{"compound": "CoGe6Ni2", "space_group": "No. 139", "system": "(001) biaxial strain, ε = +1%", "method": "PBE", "density of states N(E) averaged over approximately EF ± 0.2 eV [states/eV per atom]": 0.416, "energy relative to the unstrained structure [meV per atom]": 1.338, "average in-plane stress (tensile positive) [GPa]": 1.425}
{"compound": "HfRu4Si4Ta", "space_group": "No. 123", "method": "PET-OMat-S (machine-learned potential)", "formation energy from the elements [eV atom⁻¹]": -0.5}
{"compound": "Al2AsP", "space_group": "No. 115", "method": "PET-OMat-S+D3(BJ) (machine-learned potential)", "remark": "without LO-TO splitting", "ω_max(Γ) [1/cm]": 422}
{"compound": "BC2P", "space_group": "P2221", "method": "PBE", "conduction-band effective mass [m_e]": 0.41}
{"compound": "Pd2Pt", "space_group": "No. 139", "method": "EAM (force field)", "lowest zone-centre optic mode frequency (negative when imaginary) [1/cm]": 102.4}
{"compound": "HfO9Si3Sr", "space_group": "No. 188", "method": "r²SCAN", "volumetric mass density [g/cm3]": 4.316, "mean nearest-neighbour distance [Å]": 1.724, "lattice parameter a [Å]": 6.617, "cell parameter along the c axis [Å]": 10.03, "average of the 6 shortest interatomic distances from the Sr site [Å]": 2.646}
{"compound": "Fe3PdN", "space_group": "Pm-3m", "method": "TPSS", "density of states N(E) averaged over approximately EF ± 0.2 eV [states/eV per atom]": 0.757, "spin polarization around the Fermi energy [%]": -64.01, "maximum spin magnetic moment on a single atom [μ_B]": 2.573}
{"compound": "Ge2O8SiSn", "space_group": "No. 12", "method": "MACE-MPA-0 (machine-learned potential)", "lowest zone-centre optic mode frequency (negative when imaginary) [1/cm]": 149.0}
{"compound": "AsFe3O7", "space_group": "No. 160", "system": "fixed Fe3PO7 cell", "method": "PBE", "mean nearest-neighbour distance [Å]": 1.811, "average of the 4 shortest interatomic distances from the As site [Å]": 1.706}
{"compound": "Cu4O8SiSn", "space_group": "No. 10", "system": "+3% equibiaxial strain in (001), other strain components zero", "method": "r²SCAN", "remark": "doubtful: the average over energy may be far from the value at the Fermi level itself, and can even change the other way", "density of states N(E) averaged over approximately EF ± 0.4 eV [states/eV per atom]": 0.516}
{"compound": "silicon diselenide", "space_group": "No. 136", "observed": "SiSe2 (Ibam): volume 28.28 Å³/atom (diffraction)", "method": "PBEsol", "average volume per atom [Å^3/atom]": 21}
{"compound": "wurtzite mercury sulfide", "space_group": "No. 186", "observed": "HgS (P3121): highest zone-centre phonon 342 cm⁻¹ (Raman and infrared spectroscopy)", "method": "CHGNet 0.3.0 (machine-learned potential)", "remark": "without LO-TO splitting", "ω_max(Γ) [1/cm]": 299}